First-principles data

| Crystal | Space group | System | Functional | Remark | Result | experiment |
|---|---|---|---|---|---|---|
| GaB5P6 | P31m | - | PET-OMat-S (machine-learned potential) | - | single-crystal elastic constant C44 100.6 GPa | - |
| ordered Zr₀.₅Ti₀.₅MoSi₂ | Pmm2 | - | PET-OMAD-S (machine-learned potential) | without LO-TO splitting | ω_max(Γ) 435 cm-1 | - |
| Pb2ZrTiO6 | P4mm | -2% uniaxial strain along [001] | PBE | - | mean atomic volume 14.1 A^3/atom | - |
| layered LiNiO2 | R-3m | - | PBEsol | - | DOS within ~0.2 eV of EF 0.611 states/eV per atom; average Fermi velocity 1.595 10⁵ m/s; DOS spin polarization near EF 99.95 %; maximum atom-resolved spin moment 0.766 Bohr magnetons | - |
| ordered Sn₀.₂₅Si₀.₇₅ | P3m1 | - | CHGNet 0.3.0 (machine-learned potential) | without LO-TO splitting | ω_max(Γ) 344 cm-1 | - |
| Sc3C2Br | P-3m1 | - | HSE06 | - | computed E_gap 1.32 eV | - |
| CoCdMgO₃ | P3m1 | - | PBEsol | - | formation energy from the elements -1.40 eV per atom | - |
| Sb₂SeTe₂ | C2/m | +0.5% biaxial strain in the (001) plane | PET-OMAD-S+D3(BJ) (machine-learned potential) | - | mean atomic volume 28.0 A^3/atom | unstrained Sb2SeTe2 (R-3m): volume = 30.32 Å³/atom (302 K, diffraction) |
| TiBi₂MgO₆ | R3̄ | +0.5% biaxial strain in the (0001) plane | SevenNet-0 (machine-learned potential) | - | total energy per atom referenced to zero strain 0.474 meV atom⁻¹; mean in-plane stress (negative in compression) 1.176 GPa | - |
| zincblende CdTe | F4̄3m | +3% biaxial strain in the (111) plane | HSE06 | - | computed direct band gap 1.149 eV | unstrained CdTe (β, F-43m): band gap = 1.44 eV (300 K) |
| CoCl2 | - | sheet, +0.5% uniaxial strain in its plane, at right angles to a shortest lattice vector | PBE | - | lowest optical phonon frequency at Γ (imaginary shown as negative) 148.8 cm-1 | - |
| ReMoS₄ | P6̄m2 | - | r2SCAN | - | DOS within ~0.2 eV of EF 0.547 states/eV per atom | - |
| NbW₂CN₂ | Cm | Cm order with 44% unlike pairs | r2SCAN | - | mean atomic volume 11.2 A^3/atom | - |
| NiClI | - | two-dimensional crystal, +1% biaxial strain in its plane | PBE+U | - | net magnetization 0.67 Bohr magnetons per atom | - |
| CuCoVY | Amm2 | - | PBE | - | DOS within ~0.2 eV of EF 0.751 states/eV per atom; average Fermi velocity 1.794 10⁵ m/s | - |
| Ag₃Li₂ | I4/mmm | +2.4% biaxial strain in the (001) plane, other dimensions held | MACE-MPA-0 (machine-learned potential) | - | total energy per atom referenced to zero strain 4.636 meV atom⁻¹; mean in-plane stress (negative in compression) 1.737 GPa | - |
| ordered MoS₀.₂₅Se₁.₇₅ | Cm | +0.8% biaxial strain in the (100) plane | PET-MAD-S 1.6+D3(BJ) (machine-learned potential) | - | mean atomic volume 20.6 A^3/atom | - |
| VTi₄CN₄ | R3m | - | MACE-MPA-0 (machine-learned potential) | - | incompressibility 249 GPa | - |
| MoW₂S₆ | P3m1 | -1.5% biaxial strain in the (0001) plane | PET-MAD-S 1.6+D3(BJ) (machine-learned potential) | without LO-TO splitting | ω_max(Γ) 451 cm-1 | - |
| PbTl2GeTe2 | - | sheet, +1.2% uniaxial strain along a shortest lattice vector | PBEsol | doubtful | work function Φ 5.21 eV | - |
| W3Mo5N8 | Pmm2 | Pmm2 order with 56% unlike pairs | LDA | - | lowest optical phonon frequency at Γ (imaginary shown as negative) 86.82 cm-1 | - |
| Ga4AsPSb2 | P-4m2 | - | r²SCAN+rVV10 | doubtful: the gap is so narrow that the bands may be crossed or inverted | computed direct band gap 0.143 eV | - |
| ordered CuCl₀.₅Br₀.₅ | P3m1 | - | GFN1-xTB (tight binding) | - | computed direct band gap 1.950 eV | - |
| AlGa₅P₆ | C222 | +1.2% biaxial strain in the (001) plane | PBEsol+D3(BJ) | - | electron band mass 0.31 m0 | - |